TiZrO4 (space group #13) by PBEsol => theoretical band gap 2.99 eV; vs experimental value: TiZrO4 (alloy, Pbcn): band gap = 3.65 eV (diffuse reflectance at room temperature)
Ti4ZrHf3As4 (space group #38) by PET-OMAD-S (machine-learned potential) => formation energy -0.98 eV per atom
MnGdCsSe3 (space group #63), neutral missing Cs atom, 36-atom cell by PBEsol (remark: not the ground state) => net spin moment of the cell 71 μB, largest spin moment on one atom 7.016 μB
Pt3AgCu8 (space group Pmmm), Fe substituting for Pt (next to 12 Cu), 1 in 12 by r2SCAN => lattice constant a 3.624 Å, lattice constant b 3.778 Å, lattice constant c 11.32 Å, mean distance from the doped site to its 12 nearest neighbours 2.583 Å, change in volume per atom -0.359 %
CaBi (space group P63/mmc), (10-10) surface, 4.2 Å film by HSE06 => ionization energy 2.88 eV
ZrNb4CrC6 (space group P2/m), neutral C vacancy (site 1 of 4), 24-atom cell, from the pure elements by PET-OMat-S (machine-learned potential) (remark: not the ground state) => formation energy 0.11 eV
Zn4NiP7 (space group P1), far pair by PET-OMat-S (machine-learned potential) => interaction energy of the pair (negative for attraction) -0.690 eV
IrRuMgGe (space group #216) by revTPSS => density of states within about 0.4 eV of the Fermi level 0.429 states/eV per atom
GaIn (space group #65) by PBEsol => density of states within about 0.4 eV of the Fermi level 0.421 states/eV per atom, energy of mixing from In and Ga in the I4/mmm structure 37.72 meV/atom
(11-20) Zn5Se3Te2 surface (space group #160), 4.1 Å film by PET-OMat-S+D3(BJ) (machine-learned potential) => surface energy 0.40 J/m²
NiPt3AgFe5 (space group #25) by HSE06 (remark: doubtful: it includes the strain energy of another functional's geometry) => energy of mixing from Fe5Pt4Ni and Fe5Ag4Ni in the Pmmm structure -14.5 meV/atom
Ni2CuAl3 (space group P4/mmm) by LDA => density of states within about 0.2 eV of the Fermi level 0.316 states/eV per atom
Ti9HfGe6 (space group #149), neutral antisite Hf on the Ti sublattice (site 1 of 4), 32-atom cell by r²SCAN+SOC => density of states within about 0.4 eV of the Fermi level 0.662 states/eV per atom
chalcopyrite ZnSiAs2 by LDA => theoretical widest gap near the Fermi level 1.042 eV, theoretical gap between filled and empty levels 1.042 eV; vs experimental value: band gap = 1.74 eV (experimental pseudodirect gap quoted from Landolt-Börnstein)
NbTaMg4O9 (space group #158) by HSE06 => energy of mixing from Mg4Ta2O9 and Mg4Nb2O9 in the P-3c1 structure -0.404 meV/atom
PtCo2Rh, (100) slab, about 7 Å thick, with Al for the outermost Co by PBEsol+DMFT => largest lasting moment of a d shell in the paramagnet 1.100 μB, largest instantaneous moment of a d shell 1.712 μB, mass enhancement of the quasiparticles 2.172
InAgSe2 (space group #166), Mg substitutional on Ag, 1 in 7 by PBEsol => substitution energy -2.31 eV
TiRu4Ge3 (space group I4/mmm), (100) surface, 4.2 Å film by HSE06 => density of states within about 0.2 eV of the Fermi level 0.372 states/eV per atom
MgZnSnO4 (space group Cm), neutral Sn vacancy (6-fold site), 28-atom cell by r2SCAN => mean outward shift of the defect site's first shell of neighbours 0.137 Å, largest shift of a host atom 0.225 Å
URuGa (space group P-62m), (10-10) surface, 17.4 Å film by r2SCAN => density of states within about 0.2 eV of the Fermi level 0.994 states/eV per atom, spin polarisation near the Fermi level 24.92 %, largest spin moment on one atom 2.163 μB
Ca2Ru4B2Sn3Si (space group #107) by PET-OMat-S (machine-learned potential) => volume 17.9 Å³ per atom
AuCo3Sb12 (space group #148), neutral missing Sb atom (next to 2 Co), 32-atom cell, from the pure elements by MACE-MPA-0 (machine-learned potential) => formation energy 2.21 eV
MoTe2, vanadium substitutional on Mo in a sheet, 1 in 12 by PBEsol => work function 4.95 eV
In3Se2 (space group R-3m), (10-11) surface, 7.0 Å film by PBEsol => density of states within about 0.2 eV of the Fermi level 0.457 states/eV per atom